{"formula": "CdSnGeO4", "sg": "Pmc2_1", "xc": "DFT (PBEsol)", "remark": "without LO-TO splitting", "highest optical phonon frequency at Γ [1/cm]": 613}
{"formula": "Ti4Cu", "sg": "I4/m", "xc": "r2SCAN meta-GGA", "remark": "without LO-TO splitting", "highest optical phonon frequency at Γ [1/cm]": 247}
{"formula": "Cd2Hg2SeTe3", "sg": "R3m", "xc": "r2SCAN meta-GGA", "remark": "without LO-TO splitting", "highest optical phonon frequency at Γ [1/cm]": 177}
{"formula": "MgBeCd4Se2Te4", "sg": "C2", "case": "-1% axial strain in the [010] direction", "xc": "r2SCAN meta-GGA", "remark": "without LO-TO splitting", "highest optical phonon frequency at Γ [1/cm]": 409}
{"formula": "In2Al2PSb3", "sg": "R3m", "xc": "PET-OMat-S (machine-learned potential)", "remark": "without LO-TO splitting", "highest optical phonon frequency at Γ [1/cm]": 402}
{"formula": "NaHf2N3", "sg": "P-3m1", "xc": "vdW-DF3-opt2", "remark": "without LO-TO splitting", "highest optical phonon frequency at Γ [1/cm]": 634}
{"formula": "CoSi", "sg": "Pnma", "case": "+1% [010] uniaxial strain, lateral dimensions fixed", "measured": "unstrained CoSi (P213): highest zone-centre phonon = 420 cm⁻¹ (single crystal, infrared reflectivity)", "xc": "HSE06 hybrid DFT", "remark": "without LO-TO splitting", "highest optical phonon frequency at Γ [1/cm]": 457}
{"formula": "Sc3RuAg2", "sg": "P4/mmm", "case": "+2% axial strain in the [001] direction", "xc": "DFT (PBEsol)", "remark": "without LO-TO splitting", "highest optical phonon frequency at Γ [1/cm]": 286}
{"formula": "Fr2CdH4", "sg": "I4/mmm", "xc": "DFT (PBEsol)", "remark": "doubtful: two programs disagree under PBEsol; without LO-TO splitting", "highest optical phonon frequency at Γ [1/cm]": 1086}
{"formula": "Ti2CuGe", "sg": "P4/mmm", "xc": "r2SCAN meta-GGA", "remark": "without LO-TO splitting", "highest optical phonon frequency at Γ [1/cm]": 328}
{"formula": "LaCuO", "sg": "P4/nmm", "case": "cell parameters taken from LaAuO", "xc": "HISS", "remark": "without LO-TO splitting", "highest optical phonon frequency at Γ [1/cm]": 455}
{"formula": "Ba3Sc2Cu2O5Se2", "sg": "I4/mmm", "xc": "HSE06 hybrid DFT", "remark": "without LO-TO splitting", "highest optical phonon frequency at Γ [1/cm]": 724}
{"formula": "3R-MoSe2", "measured": "MoSe2 (2H, P63/mmc): highest zone-centre phonon = 353 cm⁻¹ (few layers, film, 2 layers, 300 K, confocal Raman)", "xc": "rVV10", "remark": "without LO-TO splitting", "highest optical phonon frequency at Γ [1/cm]": 327}
{"formula": "Ti2Si3C5", "sg": "R3m", "xc": "r2SCAN meta-GGA", "remark": "without LO-TO splitting", "highest optical phonon frequency at Γ [1/cm]": 858}
{"formula": "Zn2ZrN2", "sg": "P-3m1", "xc": "HSE06 hybrid DFT", "remark": "without LO-TO splitting", "highest optical phonon frequency at Γ [1/cm]": 584}
{"formula": "CrHfWN3", "sg": "P3m1", "xc": "HSE06 hybrid DFT", "remark": "without LO-TO splitting", "highest optical phonon frequency at Γ [1/cm]": 663}